First-principles data

Ag3TeF (space group R3) was studied in HSE, where its theoretical direct gap E<sub>g</sub>,dir equals 1.709 eV.

Bi<sub>3</sub>SbS<sub>3</sub>Te<sub>3</sub> (space group Pm) was studied in r²SCAN+D3(BJ), where its unit-cell edge length a equals 7.205 Å, its b-axis length equals 4.157 Å, its unit cell dimension c equals 10.32 Å, its theoretical density equals 6.785 g cm⁻³, its mean distance to the closest neighbouring atom equals 2.896 Å and its lattice parameter β (conventional cell) equals 103.6 °.

SrPbCl4 (space group R-3m) (2 + 2 superlattice) was studied in LDA, where its formation enthalpy equals -2.19 eV per atom.

ordered Sc<sub>3</sub>Al<sub>0.5</sub>Ga<sub>0.5</sub>Si<sub>2</sub> (space group C2/m) was studied in PET-OMat-S (machine-learned potential), where its atomic volume equals 18.9 Å^3/atom.

ordered Mg<sub>0.5</sub>Zn<sub>0.5</sub>SiSb<sub>1.5</sub>P<sub>0.5</sub> (space group P1) (-0.8% axial strain in the [001] direction) was studied in r²SCAN, where its lowest zone-centre optic mode frequency (negative when imaginary) equals 62.44 cm⁻¹.

Within GGA-PBEsol, InAlSb2 (space group P3m1) (+4.5% biaxial strain in the (11-20) plane, other dimensions held) is found to have an energy relative to the unstrained structure of 40.15 meV per atom and a mean in-plane normal stress in the tension-positive convention of 4.158 GPa.

NaAlSi (space group P-6m2) was studied in GAM, where its atomic volume equals 24.3 Å^3/atom. Experimentally, NaAlSi (P4/nmm) has a volume of 21.03 Å³/atom (diffraction).

Within GGA-PBEsol, PtRuCuAl (space group P42/mmc) is found to have an atomic volume of 13.1 Å^3/atom.

Within PET-OMAD-S (machine-learned potential), CdHg2S2Se (space group Cmc21) is found to have a formation enthalpy of -0.32 eV per atom.

In<sub>2</sub>Al<sub>3</sub>N<sub>3</sub>P<sub>2</sub> (space group R3m) (at the lattice parameters of Ga<sub>2</sub>Al<sub>3</sub>N<sub>3</sub>P<sub>2</sub>) was studied in HSE, where its theoretical bandgap equals 0.00 eV.

Within r²SCAN+rVV10, Ga<sub>4</sub>NP<sub>2</sub>As (space group P-4m2) (remark: doubtful: it includes the strain energy of another functional's geometry) is found to have a formation enthalpy of -0.37 eV per atom.

BaSr2ZnSi2O8 (space group P-3m1) (-2.25% biaxial strain in the (11-20) plane, other dimensions held) was studied in HSE06+BSE, where its refractive index n at 589 nm with electron-hole interaction equals 1.912.

Within LDA, dilithium sulfide (space group Pnma) (remark: doubtful: it includes the strain energy of another functional's geometry) is found to have a formation enthalpy of -1.42 eV per atom. Experiment gives Li2S (Fm-3m) a formation enthalpy of -441.4 kJ/mol (298.15 K).

Within LDA, Sn<sub>3</sub>Ge<sub>4</sub>C<sub>3</sub> (space group Cm) is found to have a formation enthalpy of 0.59 eV per atom.

Rb<sub>2</sub>SeBr<sub>4</sub> (space group I4/mmm) was studied in SG4, where its atomic volume equals 38.7 Å^3/atom.

Heusler HfPd<sub>2</sub>Sn was studied in GGA-PBEsol, where its atomic volume equals 17.3 Å^3/atom.